{"compound": "Ta₂Co", "space_group": "I4/mcm, #140", "method": "DFT-r2SCAN", "volume per atom [Å3/atom]": 15.3, "experiment": "volume 15.49 Å³/atom (diffraction)"}
{"compound": "Hf₄N₃", "space_group": "C2/m, #12", "system": "(001) biaxial strain, ε = -1%", "method": "DFT-r2SCAN", "volume per atom [Å3/atom]": 13.0}
{"compound": "ZnTiGa₂", "space_group": "P4/mmm, #123", "method": "WC", "volume per atom [Å3/atom]": 14.7}
{"compound": "Co₄Ni", "space_group": "Immm, #71", "method": "EAM (force field)", "volume per atom [Å3/atom]": 11.6}
{"compound": "TiMoGe", "space_group": "Pnma, #62", "system": "under 5 GPa pressure", "method": "DFT-PBEsol", "volume per atom [Å3/atom]": 15.1}
{"compound": "C2N2S3", "space_group": "Pnma", "system": "at 4 GPa", "method": "r2SCAN+D3(BJ)", "volume per atom [Å3/atom]": 15.7, "experiment": "C2N2S3 (Pnma) at ambient pressure: volume 20.20 Å³/atom (diffraction)"}
{"compound": "Ta₃NbAl₁₂", "space_group": "Im-3m, #229", "method": "DFT-PBEsol", "volume per atom [Å3/atom]": 15.7}
{"compound": "Zr₃VMoC₅", "space_group": "Cm, #8", "method": "DFT-r2SCAN", "volume per atom [Å3/atom]": 11.6}
{"compound": "Zr₃TiSe₈", "space_group": "Cmmm, #65", "method": "DFT-r2SCAN", "volume per atom [Å3/atom]": 25.8}
{"compound": "AgSn₂Se₃", "space_group": "Immm, #71", "system": "(001) biaxial strain, ε = -1%", "method": "DFT-PBEsol", "volume per atom [Å3/atom]": 23.4}
{"compound": "MoSnPt₃Se₁₀", "space_group": "P3m1, #156", "method": "r2SCAN+rVV10", "volume per atom [Å3/atom]": 22.3}
{"compound": "copper(II) bromide (CuBr₂)", "space_group": "C2/m, #12", "method": "rev-vdW-DF2", "volume per atom [Å3/atom]": 24.9, "experiment": "volume 25.58 Å³/atom (293 K, diffraction)"}
{"compound": "YLuAu₆", "space_group": "Pmm2, #25", "system": "+1.5% uniaxial strain parallel to [001]", "method": "r2SCAN+SOC", "volume per atom [Å3/atom]": 19.3}
{"compound": "HgZn₅Se₂Te₄", "space_group": "P3m1, #156", "method": "DFT-HSE06", "volume per atom [Å3/atom]": 28.0}
{"compound": "Zn₇S₅SeTe", "space_group": "R3m, #160", "system": "+1.5% uniaxial strain parallel to [0001]", "method": "Stillinger-Weber (force field)", "volume per atom [Å3/atom]": 21.9}
{"compound": "CSe2", "space_group": "R-3c", "system": "at 1 GPa", "method": "DFT (LDA)", "volume per atom [Å3/atom]": 23.3}